DFT results

tetragonal AgCu₂InSn₈ (I4/mmm) by r2SCAN+rVV10 -> atomic volume 24.7 Å^3/atom
orthorhombic O₂Ti (Pna2₁), uniaxially strained by -2% along [010] by PBEsol -> calculated minimum direct band gap 3.306 eV; vs observed: unstrained O2Ti (anatase, I41/amd): smallest direct gap 3.98 eV (experiment quoted from earlier work)
Pd (Fm-3m), -1.6% uniaxial strain along [111] by optB88-vdW -> ρ0λ within the basal plane 4.582 10⁻¹⁶ Ω m², ρ0λ along c 3.765 10⁻¹⁶ Ω m², strain energy 1.951 meV atom⁻¹, tension-positive uniaxial stress -2.704 GPa
tetragonal GeSi₃TaW (P4mm), (100) plane strained biaxially by +1.6%, remaining dimensions unchanged by HSE06 -> density of states N(E) averaged over approximately EF ± 0.2 eV 0.193 states/eV per atom, strain energy 10.88 meV atom⁻¹, half-trace of the in-plane stress tensor (compression negative) 7.367 GPa
orthorhombic K₂PtS₂ (Immm) by CAM-B3LYP -> calculated minimum direct band gap 6.222 eV
cubic FeH₆Mg₂ (Fm3̄m) by GW (G0W0@PBE) -> calculated electronic band gap 2.95 eV
cubic AgCa₂Si (Fm3̄m) by PBEsol -> second-order elastic constant C44 40.68 GPa, Poisson's ratio (Hill) 0.309, longitudinal acoustic velocity (polycrystalline average) 4.511 km s⁻¹, polycrystalline shear wave velocity 2.373 km s⁻¹, Debye temperature from elastic constants 278.1 K
monoclinic C₂FeN₂SSe (Cm) by rVV10 (remark: not the ground state) -> density of states N(E) averaged over approximately EF ± 0.4 eV 0.455 states/eV per atom, spin polarisation in the vicinity of the Fermi level -64.49 %, Voigt–Reuss–Hill shear modulus 11.38 GPa, E_Hill 29.58 GPa, maximum zone-centre phonon frequency ω_max of the modelled cell 2048 1/cm, maximum spin magnetic moment on a single atom 3.207 μB
triclinic Ag₄La₃Te₈Y (P1) by MACE-MPA-0+D3(BJ) (machine-learned potential) -> bulk modulus 40 GPa
rhombohedral CaMg₂Rh₆Sr₃ (R3m) by PET-OMat-S (machine-learned potential) -> formation energy -0.30 eV atom⁻¹
rhombohedral Br₆CaInNaSr (R3) by PBEsol -> formation energy -1.79 eV atom⁻¹
monoclinic AlNb (P2₁/m) by r2SCAN -> atomic volume 16.7 Å^3/atom